Calculated properties

TM gives orthorhombic Cu3Rh in Cmmm a V/N of 12.1 Å^3/atom. vdW-DF3-opt2 gives CsAu2F3 in Immm a mean density of states in a window of roughly ±0.2 eV centred on EF of 0.315 states/eV per atom. DFT (r2SCAN) gives Pd3In2S2 in R-3m a phonon-limited basal-plane resistivity at 300 K of 53.41 micro-ohm cm, a ρc (phonon-limited, 300 K) of 90.62 micro-ohm cm, an electron-phonon interaction constant lambda of 0.660 and an electronic mean free path at T = 300 K of 7.394 nm. hybrid DFT (HSE06) predicts that monoclinic In4GaBAs6 in Cm (remark: doubtful: the gap is so narrow that the bands may be inverted) has a CBM effective mass of 0.04 mₑ. hybrid DFT (HSE06) gives orthorhombic HgCs2I in Cmcm (cell parameters taken from Cs2HgBr) a calculated VBM–CBM gap of 0.00 eV. DFT (PBEsol) predicts that CrGaNbVO8 in Cm has a calculated VBM–CBM gap of 1.12 eV. WC predicts that tetragonal InSc2YN in P4/mmm has a mean density of states in a window of roughly ±0.2 eV centred on EF of 0.459 states/eV per atom. DFT (PBEsol) predicts that B1 NaH has an incompressibility of 24 GPa. Experimentally, it has a bulk modulus of 19 GPa (NaCl). DFT (PBEsol) predicts that Cu2Sb-type AlMnGe in P4/nmm (+2% uniaxial strain parallel to [001]) has a mean density of states in a window of roughly ±0.2 eV centred on EF of 0.532 states/eV per atom, a spin polarization near the Fermi level of -25.57 %, a largest atomic spin magnetic moment of 1.944 μB, an E_strain of 3.816 meV/atom and a uniaxial stress σ (positive in tension) of 4.109 GPa. Experiment gives unstrained AlMnGe (P4/nmm) an ordered moment of 1.4 μB (powder, for Mn, neutron diffraction). hybrid DFT (HSE06) predicts that BaPdAlIn in R3m has a lowest zone-center optical phonon frequency (negative if imaginary) of 67.64 cm⁻¹. hybrid DFT (HSE06) gives orthorhombic Al5PtWTi in Pmm2 a ΔHf of -0.46 eV/atom. SCAN gives orthorhombic Hf3CN2 in Immm (cell parameters taken from Ti3CN2) a calculated VBM–CBM gap of 0.00 eV. hybrid DFT (HSE06) gives trigonal Zr3WSe4Te4 in P3m1 (cell parameters taken from WMo3Se4Te4) a mean density of states in a window of roughly ±0.4 eV centred on EF of 0.529 states/eV per atom. HISS predicts that Ga4N2PAs in I-42m has a calculated VBM–CBM gap of 0.35 eV. GFN1-xTB (tight binding) gives WZ AlAs (under 2 GPa pressure) a V/N of 21.1 Å^3/atom. As measured, AlAs (F-43m) at ambient pressure has a volume of 22.67 Å³/atom (diffraction). DFT (r2SCAN) predicts that tetragonal Ga2ScYO4Se2 in I4mm has a static dielectric constant ε0 of 13.4. HISS gives SiGe7 in P-4m2 a V/N of 22.1 Å^3/atom. DFT (PBEsol) predicts that trigonal CuSrLiF6 in P312 (+2.25% uniaxial strain parallel to [1-100]) has a V/N of 13.2 Å^3/atom. DFT (r2SCAN) gives cubic Cu3Ir in Pm-3m a ΔHf of 0.11 eV/atom. hybrid DFT (HSE06) gives rhombohedral Al2Ga2ScN5 in R3m (biaxially strained by -1% in the (0001) plane) a lowest zone-center optical phonon frequency (negative if imaginary) of 61.79 cm⁻¹. hybrid DFT (HSE06) predicts that SrN3Br in P21/m has a CBM effective mass of 1.00 mₑ. DFT (PBEsol) predicts that Ir6Al2B in Fm-3m has a V/N of 13.4 Å^3/atom. CHGNet 0.3.0 (machine-learned potential) gives L12 Mn3Ge in Pm-3m (+2.4% uniaxial strain along [001]) a lowest zone-center optical phonon frequency (negative if imaginary) of -41.03 cm⁻¹. DFT (PBEsol) gives trigonal Ti6O in P-31m (biaxially strained by -2% in the (11-20) plane) (remark: without LO-TO splitting) a highest Γ-point phonon frequency of 545 cm⁻¹.